First-principles data

Crystal, Symmetry, Theory, Remark, Result, lab value
VOCl (vanadium(III) oxychloride), "Pmmn, #59", r²SCAN+U+rVV10, -, highest mode slope 7.9 cm-1/GPa; highest mode Gruneisen parameter 0.40; least Gruneisen parameter of modes from 50 cm-1 -0.4; bulk modulus 31 GPa, -
Mg2NiO3, "Immm, #71", r²SCAN+U, -, highest mode slope 3.6 cm-1/GPa; highest mode Gruneisen parameter 1.26; least Gruneisen parameter of modes from 50 cm-1 0.99; bulk modulus 181 GPa, -
CrP2Se6, "R3, #146", r²SCAN+rVV10, -, highest mode slope -5.6 cm-1/GPa; highest mode Gruneisen parameter -0.22; least Gruneisen parameter of modes from 50 cm-1 -0.22; bulk modulus 20 GPa, -
ordered Sc1.5Al0.5N, "P63/mmc, #194", r²SCAN, -, highest mode slope 4.5 cm-1/GPa; highest mode Gruneisen parameter 1.07; least Gruneisen parameter of modes from 50 cm-1 0.99; bulk modulus 134 GPa, -
B19 VPt, -, r²SCAN, -, highest mode slope 2.5 cm-1/GPa; highest mode Gruneisen parameter 2.19; least Gruneisen parameter of modes from 50 cm-1 1.8; bulk modulus 221 GPa, -
BiSbTe3, R3m, r²SCAN+rVV10, -, highest mode slope 2.0 cm-1/GPa; highest mode Gruneisen parameter 0.30; least Gruneisen parameter of modes from 50 cm-1 0.1; bulk modulus 28 GPa, -
NaInSi2O6, C2/c, r²SCAN, -, highest mode slope 5.6 cm-1/GPa; highest mode Gruneisen parameter 0.57; least Gruneisen parameter of modes from 50 cm-1 -0.7; bulk modulus 107 GPa, "bulk modulus 109 GPa (single crystal, single-crystal X-ray diffraction in a diamond anvil cell to 7.83 GPa)"
AgInS2 (silver indium sulfide), "R-3m, #166", r²SCAN, -, highest mode slope 4.5 cm-1/GPa; highest mode Gruneisen parameter 1.21; least Gruneisen parameter of modes from 50 cm-1 1.21; bulk modulus 76 GPa, "AgInS2 (chalcopyrite, I-42d): bulk modulus 54.1 GPa"
Ru4Si3, Pnma, r²SCAN, -, highest mode slope 2.9 cm-1/GPa; highest mode Gruneisen parameter 1.77; bulk modulus 243 GPa, -
Gd2CuO4, Cmce, r²SCAN, -, highest mode slope 3.5 cm-1/GPa; highest mode Gruneisen parameter 0.75; bulk modulus 128 GPa, -
SrGe2O5, "P-1, #2", r²SCAN, -, highest mode slope 5.7 cm-1/GPa; highest mode Gruneisen parameter 0.72; bulk modulus 108 GPa, -
ordered In1.75Ga0.25O3, "C2/c, #15", r²SCAN, -, highest mode slope 5.7 cm-1/GPa; highest mode Gruneisen parameter 1.54; least Gruneisen parameter of modes from 50 cm-1 -0.4; bulk modulus 172 GPa, -
Gd6NiTe2, "P-62m, #189", r²SCAN+rVV10, -, highest mode slope 5.3 cm-1/GPa; highest mode Gruneisen parameter 2.20; least Gruneisen parameter of modes from 50 cm-1 0.9; bulk modulus 60 GPa, -
C15 ZrCo2, Fd-3m, r²SCAN, -, highest mode slope 4.0 cm-1/GPa; highest mode Gruneisen parameter 2.03; least Gruneisen parameter of modes from 50 cm-1 0.9; bulk modulus 166 GPa, bulk modulus 153 GPa
Ca3Ta2O8, I41/a, r²SCAN, -, highest mode slope 5.3 cm-1/GPa; highest mode Gruneisen parameter 0.81; least Gruneisen parameter of modes from 50 cm-1 -0.9; bulk modulus 130 GPa, -
Ta7Ir6B8, "P6/m, #175", r²SCAN, -, highest mode slope 4.2 cm-1/GPa; highest mode Gruneisen parameter 1.89; least Gruneisen parameter of modes from 50 cm-1 1.05; bulk modulus 321 GPa, -
Ca2SnO4 (calcium orthostannate), "Pbam, #55", r²SCAN, -, highest mode slope 4.1 cm-1/GPa; highest mode Gruneisen parameter 0.87; least Gruneisen parameter of modes from 50 cm-1 0.3; bulk modulus 132 GPa, "bulk modulus 125 GPa (orthorhombic Pb2PtO4-type, 300 K, high-pressure synchrotron powder XRD)"
TaNbO5, "Pnma, #62", r²SCAN, -, highest mode slope 9.2 cm-1/GPa; highest mode Gruneisen parameter 0.99; least Gruneisen parameter of modes from 50 cm-1 -26.0; bulk modulus 110 GPa, -
RbNbB2O6, "Pmn21, #31", r²SCAN, -, highest mode slope 3.6 cm-1/GPa; highest mode Gruneisen parameter 0.11; bulk modulus 47 GPa, -
Fe2P-type dimanganese phosphide, "P-62m, #189", r²SCAN, "In frozen waves, with the same functional and other k-points, the mode nearest to the one at 317 cm⁻¹ lies at 330, so that frequency is doubtful", highest mode slope 6.1 cm-1/GPa; highest mode Gruneisen parameter 1.51; least Gruneisen parameter of modes from 50 cm-1 0.25; bulk modulus 105 GPa, -
Y2GeO5 (yttrium oxyorthogermanate), "C2/c, #15", r²SCAN, -, highest mode slope 6.2 cm-1/GPa; highest mode Gruneisen parameter 0.60; bulk modulus 79 GPa, -
CoSb2, Pnnm, r²SCAN, -, highest mode slope 4.7 cm-1/GPa; highest mode Gruneisen parameter 1.95; least Gruneisen parameter of modes from 50 cm-1 0.8; bulk modulus 104 GPa, -
Cd4ZnTe5, R3m, r²SCAN+rVV10, -, highest mode slope 5.1 cm-1/GPa; highest mode Gruneisen parameter 1.20; least Gruneisen parameter of modes from 50 cm-1 0.8; bulk modulus 44 GPa, -
IrB2, Pmmn, r²SCAN, "In frozen waves, with the same functional and other k-points, the mode nearest to the one at 77 cm⁻¹ lies at 62, so that frequency is doubtful", highest mode slope 4.1 cm-1/GPa; highest mode Gruneisen parameter 1.56; least Gruneisen parameter of modes from 50 cm-1 1.02; bulk modulus 283 GPa, -